## cristobalite-type BPO$_4$ (space group I$\bar{4}$), under an applied pressure of 12 GPa
PBEsol results
bulk modulus: 104 GPa
experiment: BPO4 (I-4): bulk modulus 56 GPa (powder, high-pressure X-ray diffraction)

## ordered Sn$_{0.125}$Si$_{0.875}$ (space group Cm)
HSE06 results
V/N: 22 Å^3/atom

## PbZn$_4$S$_4$Te (space group R3m), using the CdZn$_4$S$_4$Te cell parameters
HSE06 results
calculated energy band gap: 0.9 eV

## NaIn$_2$I$_3$ (space group Immm), ε$_{biax}$ = -3% in the (010) plane
PBE0+SOC results
calculated minimum direct energy gap: 2.837 eV

## Heusler ScCu$_2$In (space group Fm$\bar{3}$m)
HSE06 results
V/N: 16 Å^3/atom
experiment: volume 16.09 Å³/atom (diffraction)

## BiNbO4 (space group C2)
rev-vdW-DF2 results
calculated energy band gap: 2.6 eV
experiment: BiNbO4 (phase not stated): band gap 3.5 eV

## ZrRu$_6$P$_4$ (space group P$\bar{6}$m2)
LAK results
ΔE$_f$: -0.8 eV atom⁻¹

## TaWMoC$_3$ (space group R3)
PBEsol results
lowest zone-center optical phonon frequency (negative if imaginary): 206.9 1/cm
ρ$_{ph}$(300 K) in the ab plane: 17.43 micro-ohm cm
phonon-limited resistivity along the c axis at 300 K: 22.07 micro-ohm cm
electron-phonon coupling constant λ: 0.428
electronic mean free path ℓ at 300 K: 6.522 nm